First-principles data

orthorhombic Cd2S2Se3Zn3 in Imm2 / GGA-PBEsol / volume per atom 23 Å3/atom
orthorhombic Pd2Se3 in Cmcm / rVV10 / volume per atom 23 Å3/atom
monoclinic BiO6ScSr2 in P21/c / r2SCAN+D3(BJ)-ATM / volume per atom 14 Å3/atom
tetragonal Ga8Sn in I4/mmm / SevenNet-0 (machine-learned potential) / volume per atom 20 Å3/atom
orthorhombic ordered Zr2Se0.25S0.75 in Imm2 / PET-OMAD-S (machine-learned potential) / volume per atom 20 Å3/atom
A15 GaNb3 / MS-B86bl / volume per atom 17 Å3/atom; vs lab value: volume 17.21 Å³/atom (diffraction)
orthorhombic CSiV3 in Pnma / r²SCAN / volume per atom 11 Å3/atom
MnNi6In in P4/mmm / GGA-PBEsol / volume per atom 12 Å3/atom